DFT results

crystal & space group & case & functional & remark & result & expt. \\
\hline
Ni$_{2}$O$_{7}$V$_{2}$ & P2$_{1}$/c & - & r²SCAN+U & - & theoretical least direct gap 2.82 eV & - \\
In$_{3}$Rh & P4$_{2}$/mnm & - & r²SCAN + spin-orbit coupling & The undoped crystal's own electrons and holes change the coefficient by 10 μV/K or more up to 10²¹ per cm³ at 300 K, up to 10²¹ at 600 K and up to 10²¹ at 900 K, and the second set's often at heavier doping and lower temperature too. Those values, of which some even have their sign reversed, hang on the overlap, and on giving electrons and holes the same relaxation time. HSE06 gives these bands no gap & undoped Seebeck coefficient (300 K) -2 μV/K; undoped Seebeck coefficient (600 K) -6 μV/K; undoped Seebeck coefficient (900 K) -16 μV/K & - \\
ordered ZnTe$_{0.8}$S$_{0.2}$ & Imm2 & electron carriers & r²SCAN + spin-orbit coupling & - & Seebeck coefficient at 600 K (doping 1e+18 per cm³) -343 μV/K; Seebeck coefficient at 600 K (doping 1e+19 per cm³) -163 μV/K; Seebeck coefficient at 600 K (doping 1e+20 per cm³) -71 μV/K & - \\
kotoite-type B$_{2}$Cd$_{3}$O$_{6}$ & - & mobile holes (h⁺) & HSE06 + spin-orbit coupling & - & highest power factor over relaxation time (300 K) 6.5 ×10¹⁰ W/(m K² s); highest power factor over relaxation time (600 K) 18 ×10¹⁰ W/(m K² s); highest power factor over relaxation time (900 K) 28 ×10¹⁰ W/(m K² s) & - \\
Ag$_{3}$BO$_{3}$ & R-3c & - & r²SCAN + spin-orbit coupling & The undoped crystal's own electrons and holes change the coefficient by 10 μV/K or more up to 10¹⁸ per cm³ at 900 K, and the second set's often at heavier doping and lower temperature too. Those values hang on the gap, and on giving electrons and holes the same relaxation time. r2SCAN usually makes a gap too narrow. HSE06 gives these bands a gap of 2.20 eV & undoped carriers of each sign (900 K) 2e+17 per cm³ & - \\
O$_{4}$Se$_{4}$TiY$_{4}$ & C2/m & - & r2SCAN meta-GGA & - & volume 19.1 Å³/atom & - \\
InN$_{4}$PZn$_{2}$ & Pmn2$_{1}$ & mobile holes (h⁺) & r²SCAN + spin-orbit coupling & - & Seebeck coefficient at 900 K (doping 1e+18 per cm³) 731 μV/K; Seebeck coefficient at 900 K (doping 1e+19 per cm³) 533 μV/K; Seebeck coefficient at 900 K (doping 1e+20 per cm³) 335 μV/K; Seebeck coefficient at 900 K (doping 1e+21 per cm³) 148 μV/K & - \\
3R-NbS2 & R3m & - & r²SCAN+rVV10 & - & zero point swelling 0.41 % of volume; volume at 300 K 19.92 Å³/atom; density at 300 K 4.36 g/cm³; static bulk modulus 37 GPa; bulk modulus at 0 K 36 GPa; bulk modulus at 300 K 34 GPa & density 4.4 g/cm³ (rhombohedral, 298 K), bulk modulus 57 GPa (3-layer polytype, powder X-ray diffraction in a diamond anvil cell to 14 GPa) \\
GeHfTe$_{4}$ & Cmc2$_{1}$ & - & r²SCAN+rVV10 and r²SCAN & - & electron Frohlich coupling 0.253; electron polaron binding 4.0 meV; electron polaron mass 0.39 m_e; hole Frohlich coupling 0.290; hole polaron binding 4.6 meV; hole polaron mass 0.40 m_e & - \\
Bi$_{2}$ITe & R-3m & mobile holes (h⁺) & HSE06 + spin-orbit coupling & - & Seebeck coefficient at 600 K (doping 1e+18 per cm³) 12 μV/K; Seebeck coefficient at 600 K (doping 1e+19 per cm³) 14 μV/K; Seebeck coefficient at 600 K (doping 1e+20 per cm³) 34 μV/K; Seebeck coefficient at 600 K (doping 1e+21 per cm³) 15 μV/K & - \\
Ge$_{4}$Li$_{4}$Pr$_{3}$ & Immm & - & r2SCAN meta-GGA & - & superconducting temperature at other mu star without 4f moments (0.10) 0.00 K; superconducting temperature at other mu star without 4f moments (0.16) 0.00 K & - \\
CaO$_{6}$PdPt$_{2}$ & Cmmm & at T = 300 K & r2SCAN meta-GGA & - & frequency below which heat is carried in 100 nm grains (50%) 115 cm-1; frequency below which heat is carried in 100 nm grains (90%) 244 cm-1 & - \\